crystal  symmetry  case  functional  remark  result  experiment
Al₂Cu₄TiSc(110)  I4₁/amd  10.7 Å thin film  HSE06  -  work function 4.21 eV  -
AlMnSi  P4/nmm  -  MACE-MPA-0 (machine-learned potential)  -  Hill shear modulus 53.90 GPa; aggregate Young's modulus Y (VRH) 140.4 GPa; C11 179.5 GPa; C12 54.59 GPa; C13 95.26 GPa; C33 256.0 GPa  -
W₄Ti(110)  I4/m  10.0 Å thin film  r2SCAN  -  near-Fermi-level density of states (DOS, window half-width ≈ 0.2 eV) 0.859 states/eV per atom  -
Sc₃Se₂  Pnma  zirconium-for-scandium substitution (Zr_{Sc}) (site 2 of 3), 1 out of 24  r2SCAN  -  unit-cell edge length a 10.48 Å; b 3.694 Å; cell length c 10.30 Å; average distance from the impurity site to the 4 nearest atoms 2.815 Å; lattice volume change on a per-atom basis -0.101 %  -
InAgIrMg(110)  F4̄3m  6.8 Å thin film  PBEsol  doubtful  near-Fermi-level density of states (DOS, window half-width ≈ 0.2 eV) 0.485 states/eV per atom  -
CoPt2Ni2  R3m  (11-20) surface, 9.2 Å film  r2SCAN  -  magnetic moment 0.90 Bohr magnetons per atom  -
rutile-type RuO₂(100)  -  8.9 Å thin film  LDA  -  calculated band-gap energy 0.00 eV  bulk RuO2 (P42/mnm): band gap = 0 eV (a metal, no gap)
TaPd6Cu5  -  (010) film, about 12 Å thick ({110} on the underlying tetragonal axes), with Ag for the outermost Cu  LDA  -  near-Fermi-level density of states (DOS, window half-width ≈ 0.2 eV) 0.312 states/eV per atom  -
Cu₈WTi₇  Amm2  neutral vacant titanium site (Va_{Ti}) (site 5 of 5), pure-element reservoirs, 32-atom supercell  PET-OMAD-S (machine-learned potential)  -  defect formation enthalpy ΔHf 2.77 eV  -
ordered Hf₀.₅Zr₀.₂₅Ti₀.₂₅Te₂  -  nanosheet  PBEsol  -  work function 4.84 eV  -
LaPdP  P63/mmc  -  PET-MAD-S 1.6 (machine-learned potential)  -  ΔEf -1.44 eV/atom  -
Ni₂Fe(110)  I4/mmm  5.2 Å thin film  WC  -  magnetic moment 1.42 Bohr magnetons per atom  -